formula & space group & system & functional & remark & result & experiment \\
\hline
Cs2MnTe2 & Ibam & - & GGA-PBEsol & - & largest on-site spin moment 4.073 Bohr magnetons & - \\
HfO$_{2}$ & P4$_{2}$/nmc & P = 7.5 GPa & GGA-PBEsol & - & average volume per atom 10.5 A^3/atom & HfO2 (P21/c) at ambient pressure: volume 11.53 Å³/atom (diffraction) \\
Ag5PS4Cl2 & Amm2 & +3.38% shear strain between [001] and [100] & PET-MAD-S 1.6 (machine-learned potential) & - & strain energy 0.859 meV per atom; shear stress τ 0.347 GPa & - \\
PtS2 & - & sheet & LDA & - & lowest optical phonon frequency at Γ (imaginary shown as negative) 298.6 cm^-1 & - \\
Ti$_{2}$W$_{2}$S$_{3}$Se$_{5}$ & P3m1 & - & LDA & - & DOS within ~0.4 eV of E$_{F}$ 0.309 states/eV per atom & - \\
Ga8SnGeO16 & P-1 & -1% biaxial strain in the (010) plane & HSE06@PBE & - & calculated bandgap energy 4.06 eV & - \\
GeSi$_{2}$O$_{6}$ & C2 & - & rigid-ion Morse (force field) & - & Hill shear modulus 32.11 GPa; modulus of elasticity (Hill average) 69.64 GPa & - \\
GaAlCo$_{2}$Ag$_{2}$O$_{6}$ & Pmm2 & +2.4% biaxial strain in (001), no Poisson relaxation & GGA-PBE & not the ground state & net magnetic moment μ 0.52 Bohr magnetons per atom & - \\
MoMnBa$_{2}$O$_{6}$ & Fm$\bar{3}$m & - & GGA-PBEsol & - & net magnetic moment μ 0.35 Bohr magnetons per atom & - \\
TaGe$_{2}$Sb & R3m & - & MACE-MPA-0 (machine-learned potential) & doubtful: it relaxed to a cell whose proportions differ from the given one's by over 8%; without LO-TO splitting & maximum zone-center phonon frequency (no LO-TO splitting) 178 cm^-1 & - \\
NbTaLi$_{2}$O$_{6}$ & R$\bar{3}$ & -0.75% [1$\bar{1}$00] uniaxial strain & GGA-PBEsol & - & calculated bandgap energy 2.66 eV & - \\
FeCsSe$_{2}$ & Immm & ferromagnetic order & GGA-PBE & - & average volume per atom 33.0 A^3/atom & - \\
Al$_{11}$Ta$_{2}$Ti$_{3}$ & P4mm & +2.4% [100] uniaxial strain & EAM (force field) & - & average volume per atom 17.0 A^3/atom & - \\
PtCoB & Ima2 & - & GGA-PBEsol & - & net magnetic moment μ 0.22 Bohr magnetons per atom & - \\
NbScCl$_{8}$ & P2 & - & SevenNet-l3i5+D3(BJ) (machine-learned potential) & - & bulk modulus K 11 GPa & - \\
α-Ga & - & biaxial ε$_{∥}$ = +1.2%, (100) plane & GGA-PBE & - & average volume per atom 20.7 A^3/atom & unstrained Ga (Cmce): volume 19.59 Å³/atom (diffraction) \\